Simulation summary

La2Ni2Al (space group Immm) by AM05 → density of states within about 0.2 eV of the Fermi level 0.814 states/eV per atom
orthorhombic In3Al2As2Bi3 (space group Imm2) by PET-OMAD-S+D3(BJ) (machine-learned potential) (remark: metallic, and in good metals electrons carry most of the heat; the lattice part leaves out scattering by electrons, so may be too high) → lowest optical phonon at the zone centre (negative if imaginary) 22.89 cm⁻¹, mean lattice thermal conductivity at 300 K 2.058 W/(m K), mean lattice thermal conductivity at 300 K with a single isotope of each element 2.058 W/(m K)
rhombohedral scandium aluminum oxide Sc3AlO6 (space group R-3) by MACE-MPA-0 (machine-learned potential) → volume 11.3 Å³/atom
rock-salt SrS (space group Fm-3m), +0.8% uniaxial strain along [111] by rSCAN → theoretical band gap 2.92 eV [experiment: unstrained SrS (Fm-3m): band gap = 4.1 eV]